Simulation summary

crystal & space group & case & functional & remark & result & observed \\
\hline
S1 Se1 Sn2 & Pmm2 & - & PBE & - & lowest zone-center optical phonon frequency (negative if imaginary) -71.34 cm^-1 & - \\
fluorite-type PtSn2 & Fm-3m & -2.4% biaxial strain in the (001) plane, other dimensions held & PET-OMat-S (machine-learned potential) & - & lowest zone-center optical phonon frequency (negative if imaginary) 128.1 cm^-1 & - \\
Hf1 O8 Ti1 Zr2 & Pmm2 & - & PBEsol & - & computed electronic band gap 2.36 eV & - \\
ZnS & P3m1 & - & LDA & doubtful: it includes the strain energy of another functional's geometry & formation energy from the elements -0.55 eV/atom & ZnS (F-43m): formation enthalpy -205.98 kJ/mol (298 K, more stable of two crystalline forms) \\
GaN & R-3m & - & GFN1-xTB (tight binding) & - & mean atomic volume 14.2 Å³/atom & GaN (P63mc): volume 11.52 Å³/atom (diffraction) \\
Al1 In1 Sb2 & Cm & - & MACE-MPA-0 (machine-learned potential) & - & formation energy from the elements 0.04 eV/atom & - \\
C3 Ge2 Pb1 & P3m1 & -2.25% [0001] uniaxial strain & MACE-MPA-0 (machine-learned potential) & doubtful: it relaxed to a cell whose proportions differ from the given one's by over 8% & mean atomic volume 14.7 Å³/atom & - \\
Bi1 Cl4 Na1 & - & freestanding sheet, strained +1% along both in-plane axes & HSE06@PBE & - & computed electronic band gap 3.72 eV & - \\
Ge1 Hf1 O4 & F$\bar{4}$3m & - & LDA & without LO-TO splitting & highest-frequency Γ mode without LO–TO splitting 1032 cm^-1 & - \\
Al3 In1 Sb4 & Pmm2 & (100) in-plane biaxial strain of -1.5% & PBE & doubtful & static dielectric constant κ 15.5 & - \\
Ba1 Bi2 Te4 & - & freestanding sheet & PBE0@PBE & - & E$_{vac}$ − E$_{CBM}$ 4.17 eV & - \\
Be1 Li1 P1 & P4/nmm & (001) in-plane biaxial strain of +1.5% & GW (G0W0@LDA) & - & computed electronic band gap 2.04 eV & - \\